Computed values

KNi2NbO6 (P312, no. 149)
functional: r2SCAN+rVV10
theoretical density: 4.11 g cm⁻³
E_compound − E_competing phases: 148 meV atom⁻¹
atomization energy per atom: 5.29 eV/atom

Lu2PaS4 (P2/m, no. 10)
functional: HSE06
calculated VBM–CBM gap: 0.0 eV

RbLaSe2 (R-3m, no. 166)
functional: PBE
theoretical density: 4.57 g cm⁻³
E_compound − E_competing phases: -138 meV atom⁻¹
atomization energy per atom: 4.37 eV/atom

Ti2BeP (Pmn21)
functional: r2SCAN
modulus of rigidity: 122 GPa
Young's modulus of elasticity: 292 GPa

AlCrF5 (C2/c, no. 15)
functional: r2SCAN+U+rVV10
E_form: -3.4 eV/atom

calcium manganese oxide (Fddd, no. 70)
functional: r2SCAN+U
maximum on-site magnetic moment: 2.65 μB
volume magnetization μ0M: 0.00 T
energy by which FM order is favored over the best competing order: -15 meV per magnetic atom
expt.: CaMnO3 (orthorhombic perovskite, Pnma): ordered moment = 2.75 μB (for Mn)

NiS3 (P21/m, no. 11)
functional: PBE
E_form: -0.1 eV/atom

dilithium peroxide (P-6m2, no. 187)
functional: G0W0 from HSE06
min. Eg^dir (G0W0, HSE06 start): 6.90 eV
Eg^dir − Eg (HSE06+G0W0): 0.61 eV
expt.: Li2O2 (P63/mmc): optical gap = 3.0 eV (powder, 295 K, UV/Vis diffuse reflectance)

RbBiMgMnO6 (P312, no. 149)
functional: r2SCAN+rVV10
bulk modulus K: 57 GPa

Rb2CuCoCl6 (I4/mmm, no. 139)
functional: HSE06
calculated VBM–CBM gap: 2.2 eV

LuYTa2O8 (C2, no. 5)
functional: r2SCAN
V/N: 12 Å^3/atom

lithium manganese dioxide (P21/c, no. 14), pair: Li Mn
functional: PET-OMATPES scaled to PBEsol, in a cluster expansion on structures that the potential relaxed and DFT didn't
order–disorder transition temperature from an MLIP-based cluster expansion scaled to DFT: 1458 K
T for full site disorder (MLIP-based CE, DFT-scaled): 1484 K
degree of antisite disorder at T = 1000 K from an ML-potential cluster expansion rescaled to DFT: 0.5 %
ordering energy ΔE_ord (CE of a machine-learned interatomic potential, with scaling to DFT): 59 meV atom⁻¹

V2O3F (Amm2, no. 38)
functional: r2SCAN+U fit to orders
Dsw (energy-mapping method): 175 meV Å²

Ti2AgAl (I4/mmm, no. 139)
functional: PBEsol with the coupling to phonons
electronic specific heat coefficient γ: 21.69 mJ/(mol K²)

AlSb2Te2Br5 (P-1, no. 2), anion: Br
functional: r2SCAN+D4
energy change on hydrolysis to give HBr: -0.81 eV per H₂O

K2Ti3O7 (P21/m)
functional: r2SCAN+rVV10
theoretical density: 3.50 g cm⁻³
E_compound − E_competing phases: -7 meV atom⁻¹
atomization energy per atom: 6.14 eV/atom

CsCuF4 (P4/mmm)
functional: HSE06
V/N: 16 Å^3/atom

BaAg2SnSe4 (I222, no. 23)
functional: r2SCAN
V/N: 29 Å^3/atom
expt.: volume = 27.81 Å³/atom (298 K, diffraction)

MgPtSi (Pnma, no. 62)
functional: r2SCAN
V/N: 16 Å^3/atom

Cs2MgSn4 (F-43m, no. 216)
functional: r2SCAN
E_form: -0.3 eV/atom

Ta2Ni3P (P63/mmc, no. 194)
functional: r2SCAN
theoretical density: 12.53 g cm⁻³
atomization energy per atom: 6.03 eV/atom
density of states at the Fermi level: 0.532 per eV per atom

CdSbO2Cl (P21/m)
functional: r2SCAN
calculated VBM–CBM gap: 2.9 eV

NH2Se2Br2 (P-1, no. 2)
functional: r2SCAN+D4
E_form: -0.1 eV/atom

caesium copper trichloride (C2/c, no. 15)
functional: r2SCAN+rVV10
E_form: -1.5 eV/atom